DFT results

compound & symmetry & case & theory & result & experiment \\
\hline
silicon(IV) oxide & Ibam & - & DFT-HSE06 & calculated E$_{g}$^dir 7.704 eV & SiO2 (P42/mnm): optical gap = 8.75 eV (single crystal, 290 K, optical absorption threshold) \\
Mg$_{2}$Cd$_{3}$S$_{3}$Te$_{2}$ & R3m & - & DFT-HSE06 & calculated band gap 1.0 eV & - \\
Mg3CdO4 & R-3m & - & MACE-MPA-0 (machine-learned potential) & average volume per atom 11 A^3/atom & - \\
BaPt$_{2}$Zn$_{2}$ intermetallic & I4/mmm & +1.12% shear, axes [100] and [001] & DFT-HSE06 & near-Fermi-level density of states (DOS, window half-width ≈ 0.2 eV) 0.268 states/eV per atom; elastic strain energy 0.322 meV atom⁻¹; shear stress component 0.427 GPa & - \\